We ran r²SCAN on triclinic LiGa(PO4)F (P-1) and found that its mean atomic volume is 10 Å³ per atom. When monoclinic Fe2V2O7 (C2/m) is calculated with r²SCAN, the mean atomic volume is 12 Å³ per atom. We ran r²SCAN on monoclinic NaCuZnS2 (P2/m) and found that its mean atomic volume is 18 Å³ per atom. We ran r²SCAN on orthorhombic La3Pd2Sn3 (Cmcm) and found that its mean atomic volume is 27 Å³ per atom. Experimentally, NaCrSi2O6 (C2/c) has a volume of 10.47 Å³/atom (diffraction). When NaCrSi2O6 (C2/c) is calculated with GGA-PBE, the mean atomic volume is 11 Å³ per atom. Measurements on Ca2MgSi2O7 (P-421m) find a volume of 12.81 Å³/atom (diffraction). When Ca2MgSi2O7 (C2/c) is calculated with r²SCAN, the mean atomic volume is 12 Å³ per atom. When rhombohedral Ni2AuIn4Ga (R-3m) is calculated with r²SCAN, the mean atomic volume is 19 Å³ per atom. We ran GGA-PBE on hexagonal SrHg3 (P63/mmc) and found that its mean atomic volume is 28 Å³ per atom. When orthorhombic LaTaN3 (Pbam) is calculated with r²SCAN, the mean atomic volume is 14 Å³ per atom. When Ag5(PO4)Se (P4/nmm) is calculated with r²SCAN, the mean atomic volume is 16 Å³ per atom. When Re7Os2B3 (P-6m2) is calculated with r²SCAN, the mean atomic volume is 13 Å³ per atom. When triclinic Li2CuCr2O8 (P-1) is calculated with r²SCAN, the mean atomic volume is 12 Å³ per atom.